Computed values

[revPBE0] stannite-type SnCdCu2Te4, +0.8% uniaxial strain along [001]: mean atomic volume = 31.2 Å3/atom
[DFT-PBEsol] Al7AsSb6 [No. 160]: hole effective mass mh* harmonically averaged over directions = 0.189 m_0, GH = 29.82 GPa, Young's modulus (Voigt–Reuss–Hill average) = 75.86 GPa, elastic modulus C11 = 99.93 GPa, elastic modulus C12 = 35.28 GPa
[DFT-r2SCAN] Bi2Mn2Ba [No. 139]: a-axis length = 4.510 angstrom, lattice parameter c = 14.75 angstrom, crystallographic density Dx = 7.364 g/cm3, average distance from each atom to its closest neighbor = 3.021 angstrom, smallest first-neighbour distance of manganese = 2.840 angstrom, d_max from Mn to its first coordination shell = 3.189 angstrom; vs measured: a = 4.49, c = 14.687 Å (ThCr2Si2-type tetragonal, 300 K, powder XRD)
[DFT-HSE06] TiMgN2 [No. 166]: calculated band-gap energy = 1.30 eV
[PET-OMat-S+D3(BJ) (machine-learned potential)] AlTe [No. 166], started as C2/m: mean atomic volume = 30.5 Å3/atom
[DFT-r2SCAN] In8AuNi3 [No. 221] (remark: doubtful): formation energy referenced to the Fm-3m phases of AuIn2 and NiIn2 = 6.294 meV atom⁻¹
[DFT-r2SCAN] Al3Co2Ag [No. 123]: DOS within ~0.2 eV of EF = 0.479 states/eV per atom, GH = 72.11 GPa, Young's modulus (Voigt–Reuss–Hill average) = 186.6 GPa, elastic modulus C11 = 281.3 GPa, elastic modulus C12 = 80.96 GPa, elastic modulus C13 = 128.7 GPa
[r2SCAN+D3(BJ)] Ca2PbBr6 [C2/m] (remark: without LO-TO splitting): top zone-centre optical mode = 231 1/cm
[rigid-ion Morse (force field)] Sr3CaO4 [Pm-3m], -1% uniaxial strain along [001]: mean atomic volume = 16.1 Å3/atom
[DFT-HSE06] Al2Ni3CuTi2 [No. 115]: softest optical mode frequency at q = 0 (negative if unstable) = 85.82 1/cm
[MACE-MPA-0 (machine-learned potential)] Ga3PSb2 [No. 119]: mean atomic volume = 26.5 Å3/atom
[HISS] BiAs3S2Te4 [No. 160]: calculated lowest direct bandgap = 0.766 eV
[HSE06+BSE] PSF3 [Pmn21], at 1.5 GPa: Eb (lowest direct exciton) = 2.220 eV, optical gap (lowest bright exciton) = 4.112 eV, n_BSE(589 nm) = 1.653
[rev-vdW-DF2] SrGe5Te6 [No. 12] (remark: doubtful): hole effective mass mh* harmonically averaged over directions = 0.148 m_0
[DFT-r2SCAN] LaY2LuO6 [P3m1]: mean atomic volume = 14.0 Å3/atom
[BLYP] Mg2Zn3Te5 [I-4m2] (remark: doubtful: it includes the strain energy of another functional's geometry): enthalpy of formation = -0.73 eV/atom
[DFT-HSE06] TiAl3 [Pm-3m], on the lattice of TiRu3 (remark: without LO-TO splitting): top zone-centre optical mode = 430 1/cm
[PBE0] ZnBa3N2O [No. 123]: calculated band-gap energy = 1.97 eV
[DFT-PBEsol] SnGe4C [No. 156]: elastic modulus C33 = 161.8 GPa, elastic modulus C44 = 36.40 GPa, Hill-averaged Poisson ratio = 0.283, theoretical Vickers hardness (Hv, empirical model) = 5.361 GPa, longitudinal acoustic velocity (polycrystalline average) = 4.583 km s⁻¹, transverse elastic wave velocity in the polycrystal = 2.522 km s⁻¹
[DFT (LDA)] SnTaSe2 [No. 187]: mean atomic volume = 22.3 Å3/atom
[DFT-r2SCAN] Ba2SrNBi [No. 123]: softest optical mode frequency at q = 0 (negative if unstable) = -36.74 1/cm
[PET-OMAD-S (machine-learned potential)] Nb4AlSnC2 [P-6m2]: bulk modulus B0 = 160 GPa
[SevenNet-l3i5 (machine-learned potential)] Ti3Ta4 [No. 191] (remark: without LO-TO splitting): top zone-centre optical mode = 273 1/cm
[DFT-r2SCAN] ordered InP0.6As0.4 [No. 8], at 2 GPa: softest optical mode frequency at q = 0 (negative if unstable) = 49.79 1/cm